| crystal | symmetry | experimental value | theory | result |
|---|---|---|---|---|
| ordered Ta₂.₅Nb₁.₅Pt | #38 | - | r2SCAN | density 15.00 g/cm³; mean distance to the nearest neighbour 2.776 Å; lattice constant a 3.554 Å; lattice constant b 4.377 Å; lattice constant c 22.39 Å; mean distance from Nb to its 14 nearest neighbours 3.052 Å |
| RhPb₂ | #140 | a = 6.65, c = 5.85 Å (CuAl2 type (C16)) | PBEsol | density 13.25 g/cm³; mean distance to the nearest neighbour 2.886 Å; lattice constant a 6.680 Å; lattice constant c 5.811 Å; mean distance from the Pb site to its 15 nearest neighbours 3.333 Å |
| NbV₃C₄ | #25 | - | r2SCAN | density 5.085 g/cm³; mean distance to the nearest neighbour 1.964 Å; lattice constant a 3.246 Å; lattice constant b 6.490 Å; lattice constant c 4.554 Å; mean distance from the Nb site to its 4 nearest neighbours 2.072 Å |
| L10 CoPt | - | a = 2.691, c = 3.684 Å (diffraction); CoPt (phase not stated): density = 15.7 g/cm³ (X-ray density) | r2SCAN | density 15.79 g/cm³; mean distance to the nearest neighbour 2.658 Å; lattice constant a 2.675 Å; lattice constant c 3.734 Å; mean distance from the Co site to its 12 nearest neighbours 2.664 Å |
| LiCa₄P₃N₆ | #229 | - | r2SCAN | density 2.780 g/cm³; mean distance to the nearest neighbour 1.916 Å; lattice constant a 7.436 Å; mean distance from the P site to its 2 nearest neighbours 1.566 Å |
| Rb₂SCl₄IBr | #107 | - | HSE06 | density 3.194 g/cm³; mean distance to the nearest neighbour 2.677 Å; lattice constant a 7.510 Å; lattice constant c 10.17 Å; mean distance from the Rb site to its 12 nearest neighbours 3.714 Å |
| AuPd2In | I4/mmm | - | r2SCAN | density 13.07 g/cm³; mean distance to the nearest neighbour 2.826 Å; lattice constant a 4.192 Å; lattice constant c 7.586 Å; mean distance from the Pd site to its 12 nearest neighbours 2.872 Å |
| zirconium germanate | #65 | - | r2SCAN | density 5.657 g/cm³; mean distance to the nearest neighbour 1.938 Å; lattice constant a 6.529 Å; lattice constant b 6.682 Å; lattice constant c 3.066 Å; mean distance from the Zr site to its 6 nearest neighbours 2.083 Å |